Calculated properties

rigid-ion Morse (force field) run on ordered Sn0.25Si0.25Ge0.5O2 [P-1], (001) biaxial strain, ε = -0.5% finished: V/N = 10 Å3/atom
MACE-MPA-0 (machine-learned potential) run on ZnSc2PbO6 [P-6m2] finished: V/N = 13 Å3/atom
PET-OMat-S (machine-learned potential) run on Ni3Mn [P4/mmm] finished: V/N = 11 Å3/atom; vs experimental value: Ni3Mn (Pm-3m): volume = 11.60 Å³/atom (diffraction)
PBEsol run on Pb3SiO8 [C2/m] finished: V/N = 12 Å3/atom
GFN1-xTB (tight binding) run on InB3N4 [P-43m] finished: V/N = 8 Å3/atom
PBEsol run on MnN (manganese mononitride) [I4/mmm] finished: V/N = 9 Å3/atom
PBE run on SnGe2O6 [P1], P1 configuration, 67% heteroatomic pairs finished: V/N = 16 Å3/atom
MACE-MPA-0 (machine-learned potential) run on HfNb2MoN4 [P2/m], +2% biaxial strain in the (001) plane finished: V/N = 11 Å3/atom